According to LAK, CrTiCN (space group Pm) has a near-Fermi-level density of states (DOS, window half-width ≈ 0.4 eV) of 0.146 states/eV per atom and a largest local magnetic moment (spin contribution) of 2.518 μ_B. According to PBEsol, ordered In$_{0.6}$Al$_{0.4}$P$_{0.8}$Sb$_{0.2}$ (space group Cm) has a conduction-band effective mass of 0.09 m0. At the PBEsol level, LiAsF$_{6}$ (space group R$\bar{3}$) (remark: without LO-TO splitting) shows a highest phonon wavenumber at q = 0 (without LO–TO splitting) of 665 cm-1. Experimentally, it has a highest zone-centre phonon of 712 cm⁻¹ (powder, infrared absorption). According to PET-OMAD-S (machine-learned potential), ZrAgTeSe (space group R3m) (at p = 6 GPa) has a mean atomic volume of 21.2 Å^3/atom. According to PBE+D3(BJ), Cd3HgS4 (space group Pm) has a mean atomic volume of 25.4 Å^3/atom. At the PBEsol level, Li2TaNbO6 (space group R3) shows a formation energy of -2.71 eV atom⁻¹. At the PBEsol level, LiGaS2 (space group P-3m1) (-3% biaxial strain in the (0001) plane) shows a total energy per atom referenced to zero strain of 18.63 meV/atom and a mean in-plane stress σ$_{∥}$ (positive = tensile) of -6.390 GPa. At the PBE+D3(BJ) level, rock salt CsI (ε$_{biax}$ = +3% in the (001) plane) shows a calculated band gap E$_{g}$ of 3.83 eV. Experiment gives unstrained CsI (phase not stated) a band gap of 6.2 eV (Tl-activated, approximate). At the LDA level, gamma′-GaNi$_{3}$ shows a total magnetic moment per atom of 0.19 Bohr magnetons per atom. Measurements on GaNi3 (Pm-3m) find a saturation moment per atom of 0.122 μB (doped with 1 at.% Fe; printed per Fe atom, magnetization). According to r2SCAN, KNbO$_{3}$ (space group Amm2) has a mean atomic volume of 13.0 Å^3/atom. Measurements on it find a volume of 12.94 Å³/atom (diffraction). At the rev-vdW-DF2 level, zinc-blende InSb (space group F-43m) (+1.2% uniaxial strain along [111]) shows a mean atomic volume of 36.8 Å^3/atom. As measured, unstrained InSb (F-43m) has a volume of 33.85 Å³/atom (diffraction). At the PBEsol level, In5P4Sb (space group I-4m2) (+1% uniaxial strain along [100]) shows a lattice parameter c of 29.81 Å, a density of 5.004 g/cc, an average nearest-neighbor distance of 2.585 Å, a minimum first-shell coordination distance d$_{min}$ of Sb of 2.760 Å, a longest Sb bond length in the first coordination shell of 2.762 Å and a mean strain normal to the load axis of -0.279 %. At the MACE-MPA-0 (machine-learned potential) level, TiIn2Bi2As (space group P-6m2) (remark: not the ground state; doubtful: it includes the strain energy of another functional's geometry) shows a formation energy of 0.15 eV atom⁻¹. At the PBEsol level, Ag2Te (space group Cmce) shows a near-Fermi-level density of states (DOS, window half-width ≈ 0.2 eV) of 0.108 states/eV per atom and an energy relative to the P21/c phase of 61.78 meV/atom. According to PBE, Cu$_{2}$ZnSiO$_{4}$ (space group P$\bar{3}$m1) has a density of 5.302 g/cc, an average nearest-neighbor distance of 1.874 Å, a unit-cell parameter a of 2.953 Å, a lattice parameter c of 11.80 Å and a ⟨d$_{NN}$⟩ (Si site, 6-fold coordination) of 1.923 Å. According to PBE+D3(BJ), AgP$_{2}$TaSe$_{6}$ (space group C2) has a mean atomic volume of 23.2 Å^3/atom. According to rVV10, SbBN2 (space group Pmma) has a wavenumber of the lowest-lying optical phonon at the Brillouin zone centre (negative if imaginary) of -114.7 cm-1. At the PET-OMat-S (machine-learned potential) level, FeCo$_{2}$Pd$_{4}$ (space group R$\bar{3}$m) shows a formation energy of 0.04 eV atom⁻¹. According to optB86b-vdW, hexagonal-diamond Ge (ε$_{biax}$ = -2.4% in the (10$\bar{1}$0) plane) has a total energy per atom referenced to zero strain of 12.73 meV/atom and a mean in-plane stress σ$_{∥}$ (positive = tensile) of -3.565 GPa. At the PBE+D3(BJ) level, CdGeO2Br2 (space group Pmm2) (at 1.5 GPa) shows a longest Cd bond length in the first coordination shell of 2.201 Å and a ΔV/V of -3.639 %. At the PBEsol level, YAgOSe (space group I4$_{1}$md) shows a formation energy of -1.51 eV atom⁻¹. At the PET-OMAD-S (machine-learned potential) level, CoV$_{2}$Se$_{4}$ (space group C2/m) (uniaxial strain ε = +1% along [100]) shows a mean atomic volume of 16.1 Å^3/atom. At the PBE level, CdZn2S3 (space group Imm2) (-0.5% biaxial strain in the (100) plane) shows a total (electronic + ionic) dielectric constant of 9.7. At the GFN1-xTB (tight binding) level, Ge$_{2}$Si$_{9}$C (space group P3m1) (ε$_{biax}$ = +0.8% in the (0001) plane) shows a near-Fermi-level density of states (DOS, window half-width ≈ 0.4 eV) of 0.161 states/eV per atom, a total energy per atom referenced to zero strain of 1.659 meV/atom and a mean in-plane stress σ$_{∥}$ (positive = tensile) of 1.522 GPa. According to SevenNet-l3i5+D3(BJ) (machine-learned potential), ordered H$_{2}$Mg$_{0.5}$Zn$_{0.5}$O$_{2}$ (space group C2/m) has a wavenumber of the lowest-lying optical phonon at the Brillouin zone centre (negative if imaginary) of 133.8 cm-1. At the PBEsol level, rock-salt PbSe (space group Fm-3m) shows a G$_{VRH}$ of 30.53 GPa, a modulus of elasticity (Hill average) of 77.12 GPa, a C11 of 139.7 GPa, a C12 of 11.45 GPa, a C44 of 17.63 GPa and a Poisson's ratio from the Hill-averaged bulk and shear moduli of 0.263. In the lab, it shows a shear modulus of 25.3 GPa (rock salt, ultrasonic sound velocity), a Young's modulus of 64.3 GPa (polycrystal, PECS sintered, resonant ultrasound spectroscopy), a C11 of 117.8 GPa (cubic, single crystal, 298 K), a C12 of 19.3 GPa (rock salt, 298 K), a C44 of 15.9 GPa (300 K) and a Poisson's ratio of 0.291 (isotropic average of measured elastic constants). At the PBE level, W shows a mean atomic volume of 16.2 Å^3/atom. Experimentally, it has a volume of 15.85 Å³/atom (diffraction). According to PBE+D3(BJ), Zn$_{3}$Se$_{2}$Te (space group P$\bar{3}$m1) has a wavenumber of the lowest-lying optical phonon at the Brillouin zone centre (negative if imaginary) of 37.98 cm-1. According to PBE, 2H-YCuO$_{2}$ (space group P6$_{3}$/mmc) (at p = 3 GPa) (remark: without LO-TO splitting) has a highest phonon wavenumber at q = 0 (without LO–TO splitting) of 721 cm-1. According to SCAN, alpha-CsPbI3 (space group Pm-3m) has a calculated band gap E$_{g}$ of 1.52 eV. According to RPBE, In5Al2N7 (space group R-3m) has a conduction-band effective mass of 0.13 m0. At the HSE06@PBE level, a two-dimensional (2D) nanosheet of ordered As$_{2}$S$_{1.5}$Te$_{1.5}$ shows a calculated band gap E$_{g}$ of 0.45 eV.